Simulation summary

HSE predicts that a neutral Sb-on-Al antisite (site 2 of 4) in InGaAl4Sb6 in P1 (24-atom cell, from the pure elements) (remark: doubtful: it includes the strain energy of another functional's geometry) has a formation energy E_f of 2.07 eV.
r2SCAN-L gives the V_Ti⁰ defect (site 4 of 4) in Ti₃Se₅ in P1̄, No. 2 (calculated in a cell of 32 atoms) an average DOS within approximately ±0.4 eV of the Fermi level of 0.537 states/eV per atom.
PET-MAD-S 1.6 (machine-learned potential) predicts that Sc3Ga4Ge2 in P-62m has a second-order elastic constant C44 of 28.37 GPa, a VRH Poisson's ratio of 0.319, a longitudinal acoustic velocity (polycrystalline average) of 4.634 km/s, a shear sound speed (polycrystalline) of 2.390 km/s and a θ_D from elastic constants of 304.3 K.
HISS gives the (11-20) surface of Ca2NH in R-3m (14.1 Å film) an ionization potential (IP) of 3.48 eV.
GGA-PBEsol gives Mn2Fe2Co2SnSi in P-4m2 a unit-cell edge length a of 4.000 Å, a cell parameter along the c axis of 5.857 Å, a mass density of 8.615 g/cm^3, a mean nearest-neighbour distance of 2.439 Å, an average bond length from Mn to its 8 closest atoms of 2.481 Å and an average bond length from Fe to its 8 closest atoms of 2.481 Å.
MACE-MPA-0 (machine-learned potential) gives PbRu₂O₆ in P3̄1m, No. 162 an incompressibility of 68 GPa.
r²SCAN gives the Y_Hf defect in polar orthorhombic HfO₂ in Pca2₁, No. 29 (6.25% Y-doped) a total spin moment m_s of the cell of 0.998 μB and a maximum local spin moment of 0.092 μB.
r²SCAN predicts that the AmCl₃(101̄0) surface in P6₃/m, No. 176 (t_film = 12.7 Å) has an ionization potential (IP) of 6.85 eV.
LDA gives Co8Si in I4/mmm an average DOS within approximately ±0.4 eV of the Fermi level of 1.248 states/eV per atom, a spin polarisation in the vicinity of the Fermi level of -43.53 % and a maximum local spin moment of 1.390 μB.
HISS gives the Rh₅Cu(010) surface in C2/m, No. 12 (t_film = 3.8 Å) a WF of 5.07 eV.
As measured, Pb2SnSe3 (alloy, Fm-3m) has a band gap of 0.1 eV (film, doped, 2 K, infrared Landau-level magneto-spectroscopy). HISS predicts that the (010) surface of Pb2SnSe3 in Cmmm (9.1 Å film) has a calculated bandgap of 0.84 eV.
PET-MAD-S 1.6+D3(BJ) (machine-learned potential) gives a 2D sheet of RhBr₃ in C2/m, No. 12 (2 ML) a cleavage energy of 0.27 J m⁻².